Q: What does DFT (PBEsol) give for stannite CdCu2SiTe4 (+3% biaxial (110) strain at constant perpendicular cell length) (remark: without LO-TO splitting)?
A: The ω_max(Γ) is 323 cm^-1.

Q: What does rVV10 give for GeF2 (P212121) (remark: without LO-TO splitting)?
A: The ω_max(Γ) is 473 cm^-1.

Task: estimate the PET-OMAD-S (machine-learned potential) result for GeHfO8Si2 (Cmmm, No. 65) (remark: without LO-TO splitting).
Answer: ω_max(Γ) 880 cm^-1

Q: What does DFT (PBEsol) give for CNTi3V (Imm2, No. 44) (remark: without LO-TO splitting)?
A: The ω_max(Γ) is 719 cm^-1.

Task: estimate the DFT (PBEsol) result for pyrite iron(II) disulfide (Pa-3, No. 205) (at a pressure of 15 GPa) (remark: without LO-TO splitting).
Answer: ω_max(Γ) 490 cm^-1
As measured, FeS2 (pyrite, cubic, Pa-3) at ambient pressure has a highest zone-centre phonon of 430 cm⁻¹ (single crystal, 300 K, micro-Raman).

Q: What does HSE06 hybrid DFT give for Al2Ga2S5Se (C2, No. 5) (remark: without LO-TO splitting)?
A: The ω_max(Γ) is 399 cm^-1.

Task: estimate the r2SCAN meta-GGA result for Cd3MgS2Se2 (R3m, No. 160) ((0001) in-plane biaxial strain of +1%) (remark: without LO-TO splitting).
Answer: ω_max(Γ) 299 cm^-1

Task: estimate the DFT (PBEsol) result for AgGa2IS3 (Cm, No. 8) (remark: without LO-TO splitting).
Answer: ω_max(Γ) 357 cm^-1

Q: What does HSE06 hybrid DFT give for Pd2Pt (Cmcm, No. 63) (remark: without LO-TO splitting)?
A: The ω_max(Γ) is 217 cm^-1.

Q: What does DFT-LDA give for AgIn3P2Se2 (P-4m2, No. 115) (remark: without LO-TO splitting)?
A: The ω_max(Γ) is 326 cm^-1.

Task: estimate the GFN1-xTB (tight binding) result for AsB3N2 (C222, No. 21) (remark: without LO-TO splitting).
Answer: ω_max(Γ) 1031 cm^-1

Task: estimate the DFT (PBEsol) result for TaGa2Al3 (P-4m2) (remark: without LO-TO splitting).
Answer: ω_max(Γ) 325 cm^-1

Q: What does DFT (PBEsol) give for B2CTe (I-42d, No. 122) (remark: without LO-TO splitting)?
A: The ω_max(Γ) is 869 cm^-1.

Task: estimate the DFT (PBEsol) result for CuGe2PdSc (I-4m2, No. 119) ((001) in-plane biaxial strain of -3.6%) (remark: without LO-TO splitting).
Answer: ω_max(Γ) 310 cm^-1

Task: estimate the r2SCAN meta-GGA result for cubic strontium chloride ((111) in-plane biaxial strain of +1.2%) (remark: without LO-TO splitting).
Answer: ω_max(Γ) 182 cm^-1

Q: What does r2SCAN meta-GGA give for F4InY (C2/c, No. 15) (remark: without LO-TO splitting)?
A: The ω_max(Γ) is 528 cm^-1.

Task: estimate the MACE-MPA-0 (machine-learned potential) result for CuO4Pb2 (I4/mmm, No. 139) (remark: without LO-TO splitting).
Answer: ω_max(Γ) 487 cm^-1

Task: estimate the SevenNet-0 (machine-learned potential) result for Fe2Ni2Tl (R-3m) (remark: without LO-TO splitting).
Answer: ω_max(Γ) 213 cm^-1

Task: estimate the r2SCAN meta-GGA result for K3Na2RbSb2 (P3m1, No. 156) (remark: without LO-TO splitting).
Answer: ω_max(Γ) 151 cm^-1

Task: estimate the rVV10 result for AlGaMg3Se6 (R3m, No. 160) (uniaxial [1-100] strain of -1.5%) (remark: without LO-TO splitting).
Answer: ω_max(Γ) 346 cm^-1

Task: estimate the r2SCAN meta-GGA result for AgNi4 (R-3m, No. 166) (remark: without LO-TO splitting).
Answer: ω_max(Γ) 282 cm^-1

Task: estimate the HSE06 hybrid DFT result for Ag4CsKRb2S4 (C2/m, No. 12) ((100) in-plane biaxial strain of -1%) (remark: without LO-TO splitting).
Answer: ω_max(Γ) 282 cm^-1

Task: estimate the DFT-LDA result for Sn3Ge8Pb (P3m1) (remark: without LO-TO splitting).
Answer: ω_max(Γ) 264 cm^-1

Q: What does r2SCAN meta-GGA give for Al2B6N5P3 (P3m1, No. 156) ((0001) in-plane biaxial strain of -3%) (remark: without LO-TO splitting)?
A: The ω_max(Γ) is 1079 cm^-1.

Task: estimate the MEAM (force field) result for B2 AlPd (+1.12% shear deformation between [110] and [001]) (remark: without LO-TO splitting).
Answer: ω_max(Γ) 264 cm^-1

Q: What does r2SCAN meta-GGA give for GaNi8 (I4/mmm, No. 139) (remark: without LO-TO splitting)?
A: The ω_max(Γ) is 273 cm^-1.

Task: estimate the r2SCAN meta-GGA result for Be7CdS5Se3 (P3m1, No. 156) ((0001) in-plane biaxial strain of +1.5%) (remark: without LO-TO splitting).
Answer: ω_max(Γ) 632 cm^-1

Q: What does PET-OMAD-S (machine-learned potential) give for BBi2GaIn2Sb2 (Pmm2, No. 25) (remark: without LO-TO splitting)?
A: The ω_max(Γ) is 498 cm^-1.

Q: What does r2SCAN meta-GGA give for orthorhombic copper germanium selenide (remark: without LO-TO splitting)?
A: The ω_max(Γ) is 270 cm^-1.

Q: What does DFT (PBEsol) give for RbScIn2I6 (R3) (on the lattice of RbYIn2I6) (remark: without LO-TO splitting)?
A: The ω_max(Γ) is 190 cm^-1.

Q: What does PET-MAD-S 1.6 (machine-learned potential) give for AlB2GaP4 (Amm2, No. 38) ((001) in-plane biaxial strain of -2%) (remark: without LO-TO splitting)?
A: The ω_max(Γ) is 706 cm^-1.

Q: What does DFT (PBEsol) give for C3NbVW (Amm2, No. 38) (remark: without LO-TO splitting)?
A: The ω_max(Γ) is 618 cm^-1.